Calculated properties

As measured, unstrained InPd2Mn (Fm-3m) has an ordered moment of 4.3 μB (for Mn, by neutron diffraction).
Q: What does HISS give for cubic InPd2Mn (space group #225) (+3% biaxial strain parallel to (001))?
A: The DOS within ~0.2 eV of E_F is 0.290 states/eV per atom, the spin polarization near E_F is -8.10 % and the max. atomic spin moment m_s is 4.559 μ_B.

Q: What does HSE give for orthorhombic ordered Hf1.5Ti0.5CrSi2 (space group #38) (ε_[100] = -1%, uniaxial)?
A: The DOS within ~0.2 eV of E_F is 0.282 states/eV per atom, the ΔE vs. the undeformed cell is 0.989 meV per atom and the uniaxial stress (+ tensile, − compressive) is -2.113 GPa.

Q: What does TM give for CaPdPO6 (space group P312) (remark: doubtful: the average over energy may be far from the value at the Fermi level itself, and can even change the other way)?
A: The DOS within ~0.2 eV of E_F is 0.683 states/eV per atom.

Task: estimate the SCAN+rVV10 result for rhombohedral CuCo (space group #166) (pressurized to 10 GPa).
Answer: DOS within ~0.2 eV of E_F 0.496 states/eV per atom, Fermi-surface average of v_F 5.565 10⁵ m/s, spin polarization near E_F -44.98 % and max. atomic spin moment m_s 1.830 μ_B

Task: estimate the GGA-PBEsol result for hexagonal ScTe (space group #194) (+0.75% biaxial strain parallel to (10-10)).
Answer: DOS within ~0.2 eV of E_F 0.549 states/eV per atom, ΔE vs. the undeformed cell 0.689 meV per atom and avg. in-plane stress (+ = tension) 0.747 GPa

Q: What does r²SCAN give for antiperovskite AlLu3C (space group #221)?
A: The DOS within ~0.2 eV of E_F is 0.123 states/eV per atom.

Task: estimate the r²SCAN result for rhombohedral MoTi3C3N (space group #160) (-2.25% biaxial strain parallel to (10-10)).
Answer: DOS within ~0.2 eV of E_F 0.352 states/eV per atom and avg. in-plane stress (+ = tension) -15.47 GPa

Task: estimate the HSE result for tetragonal InRh2Pu2 (space group #127) (ε_[100] = +0.8%, uniaxial).
Answer: DOS within ~0.2 eV of E_F 0.448 states/eV per atom, spin polarization near E_F 19.84 % and max. atomic spin moment m_s 4.691 μ_B

Q: What does r²SCAN+D3(BJ) give for rhombohedral BiSe2 (space group #166)?
A: The DOS within ~0.2 eV of E_F is 0.812 states/eV per atom.

Q: What does r²SCAN give for IrIn2 (space group Fm-3m) (on the lattice of IrPb2)?
A: The DOS within ~0.2 eV of E_F is 0.521 states/eV per atom, the Fermi-surface average of v_F is 7.846 10⁵ m/s, the Hill shear modulus is 29.31 GPa, the Young's modulus E in the Hill approximation is 74.02 GPa, the elastic stiffness c11 is 88.90 GPa and the elastic stiffness c12 is 33.61 GPa.

Task: estimate the HSE result for hexagonal InCaSb (space group #194) (pressurized to 2 GPa).
Answer: DOS within ~0.2 eV of E_F 0.430 states/eV per atom

Task: estimate the GGA-PBEsol result for VMnCoPt (space group Pmmm) (remark: doubtful).
Answer: DOS within ~0.2 eV of E_F 0.707 states/eV per atom, Fermi-surface average of v_F 3.695 10⁵ m/s, spin polarization near E_F -5.68 %, max. atomic spin moment m_s 1.998 μ_B, magnetocrystalline anisotropy energy (positive for an easy axis) -0.188 meV per atom and K_u -2.487 MJ/m³

Q: What does GGA-PBEsol give for rhombohedral RuCsO3 (space group #166) (with the lattice vectors of RbRuO3) (remark: doubtful: the average over energy may be far from the value at the Fermi level itself, and can even change the other way)?
A: The DOS within ~0.2 eV of E_F is 0.441 states/eV per atom.

Task: estimate the r²SCAN result for orthorhombic GaCoV2 (space group #71) (under +1.12% shear between [001] and [010]).
Answer: DOS within ~0.2 eV of E_F 0.914 states/eV per atom, Fermi-surface average of v_F 2.556 10⁵ m/s, ΔE vs. the undeformed cell 0.465 meV per atom and shear stress component 1.062 GPa

Task: estimate the GGA-PBEsol result for tetragonal Al5CuPt4 (space group #123).
Answer: DOS within ~0.2 eV of E_F 0.287 states/eV per atom

Q: What does r²SCAN-L give for W2RuCu (space group P4/mmm)?
A: The DOS within ~0.2 eV of E_F is 0.590 states/eV per atom and the Fermi-surface average of v_F is 4.721 10⁵ m/s.

Q: What does GGA-PBEsol give for tetragonal BiMnLi (space group #129) (remark: not the ground state)?
A: The DOS within ~0.2 eV of E_F is 0.707 states/eV per atom, the spin polarization near E_F is -42.08 %, the Hill shear modulus is 9.95 GPa, the Young's modulus E in the Hill approximation is 27.02 GPa, the elastic stiffness c11 is 50.75 GPa and the elastic stiffness c12 is 16.40 GPa.

Q: What does HSE give for InPbSb (space group P63mc) (-1.5% biaxial strain in the (0001) plane)?
A: The DOS within ~0.2 eV of E_F is 0.284 states/eV per atom.

Q: What does GGA-PBEsol give for rhombohedral PrRbSe2 (space group #166) (remark: doubtful: the cells may be in different spin or electronic states, so their differences needn't come from the stated change)?
A: The DOS within ~0.2 eV of E_F is 1.821 states/eV per atom.

Q: What does r²SCAN give for trigonal AgNiCo8 (space group #156)?
A: The DOS within ~0.2 eV of E_F is 0.618 states/eV per atom, the spin polarization near E_F is -58.71 % and the max. atomic spin moment m_s is 1.861 μ_B.

Task: estimate the rMS-RPBEl result for CoPt2PdGe4 (space group Pm).
Answer: DOS within ~0.2 eV of E_F 0.315 states/eV per atom

Task: estimate the r²SCAN result for NiAs-type AlAs (space group #194) (-1% biaxial strain parallel to (0001)).
Answer: DOS within ~0.2 eV of E_F 0.177 states/eV per atom, Fermi-surface average of v_F 6.559 10⁵ m/s, ΔE vs. the undeformed cell 1.862 meV per atom and avg. in-plane stress (+ = tension) -1.549 GPa

Q: What does r²SCAN+D3(BJ) give for rhombohedral InBPAs (space group #160) (with the lattice vectors of GaBPAs)?
A: The DOS within ~0.2 eV of E_F is 0.179 states/eV per atom and the Fermi-surface average of v_F is 4.191 10⁵ m/s.

Q: What does GGA-PBEsol give for tetragonal Al5Co2Ta (space group #139)?
A: The DOS within ~0.2 eV of E_F is 0.210 states/eV per atom, the Hill shear modulus is 109.2 GPa, the Young's modulus E in the Hill approximation is 265.8 GPa, the elastic stiffness c11 is 296.6 GPa, the elastic stiffness c12 is 85.06 GPa and the elastic stiffness c13 is 98.23 GPa.